Simulation summary

RbInSe2 (rubidium indium selenide) [#119] by r2SCAN+rVV10 → atomic volume 30.4 Å3/atom [observed: RbInSe2 (C2/c): volume 32.77 Å³/atom (diffraction)]
wolframite-type gallium orthoniobate by G0W0 from r2SCAN → minimum direct band gap Eg (G0W0 on r2SCAN) 4.95 eV, smallest vertical gap minus band gap by single-shot GW on r2SCAN orbitals 0.03 eV
monoclinic double perovskite Sr2LuTaO6 by DFT-r2SCAN → enthalpy of formation -3.48 eV per atom
MnO2 [Pbcn] by a study of an altermagnet's splitting in HSE06 (with r2SCAN+U+rVV10's k-mesh correction) (remark: from a coarse k-mesh) → HSE06 mean altermagnetic band splitting 0.059 eV
Li2BeGeO4 [#82] by PBE0 → magnetic moment per atom 0.00 μB/atom
CaTiSiO5 [C2/c] by r2SCAN+U → magnetic moment per atom 0.00 μB/atom
Cs3FeCl5 [#63] by r2SCAN+U → density 3.62 g/cm^3, decomposition energy (negative if stable) 53 meV/atom
Zr3Sb [#223] by DFT-PBE → enthalpy of formation -0.42 eV per atom
ReO2 [I4/mcm] by DFT-PBE → magnetic moment per atom 0.00 μB/atom
Cs2PoO3 [P321] by DFT-r2SCAN → density 5.36 g/cm^3, decomposition energy (negative if stable) -67 meV/atom, cohesive energy per atom 3.43 eV per atom
LiAgMgS2 [#10] by DFT-PBE → magnetic moment per atom 0.00 μB/atom
CuFeF6 [#148] by r2SCAN+U → density 4.07 g/cm^3, decomposition energy (negative if stable) -4 meV/atom
Sc3CoNi2Sb3 [#119] by DFT-r2SCAN → maximum on-site magnetic moment 1.13 μB, magnetization 0.04 T, magnitude of the spin polarization at the Fermi level 28 %
FeSbO3F [Amm2] by r2SCAN+U → magnetic moment per atom 0.00 μB/atom
CaCd2As2 [#164] by DFT-HSE06 → calculated min. direct gap 0.96 eV
K3Mn2Ge2O8 [#5] by DFT-PBE → atomic volume 17.4 Å3/atom
NaAuS2 [#127] by DFT-HSE06 → calculated band gap Eg 1.64 eV
NaMnP [#129] by DFT-r2SCAN → atomic volume 18.7 Å3/atom
NaYSe2 [#12] by DFT-r2SCAN → density 4.46 g/cm^3, cohesive energy per atom 4.51 eV per atom
Si2H3 [Cmce] by DFT-PBE → magnetic moment per atom 0.00 μB/atom
MnCoGa4 [#131] by DFT-r2SCAN → atomic volume 15.4 Å3/atom
Rb5K5Cd3O8 [#8] by DFT-r2SCAN → magnetic moment per atom 0.00 μB/atom
Ca4FeO5 [R-3m] by r2SCAN+U+rVV10 → enthalpy of formation -2.91 eV per atom
LiBaAsP6 [P21/m] by HISS → calculated HISS band gap 2.43 eV, calculated excess of the smallest direct bandgap over the fundamental bandgap at the HISS level 0.04 eV